PBEsol gives La4MgPd (F-43m) a mean atomic volume of 30 Å3/atom.
r²SCAN gives trigonal Ag3Al4Ga2 (P-3m1) a mean atomic volume of 17 Å3/atom.
r²SCAN predicts that tetragonal ordered Ba2GaTa0.125Nb0.875O6 (I4mm) has a mean atomic volume of 13 Å3/atom.
optB86b-vdW predicts that orthorhombic ordered ZnGa0.5Al1.5 (Cmcm) has a mean atomic volume of 16 Å3/atom.
r2SCAN+rVV10 gives cubic MgOsSnZr (F-43m) a mean atomic volume of 18 Å3/atom.
r2SCAN+rVV10 predicts that orthorhombic GaMgSbSe (Pmm2) has a mean atomic volume of 27 Å3/atom.
r²SCAN gives hexagonal AsS4Zr6 (P-62m) a mean atomic volume of 20 Å3/atom.
Experimentally, AlH3 (Pnnm) has a volume of 9.52 Å³/atom (293 K, diffraction). r²SCAN predicts that α-alane (AlH3) has a mean atomic volume of 8 Å3/atom.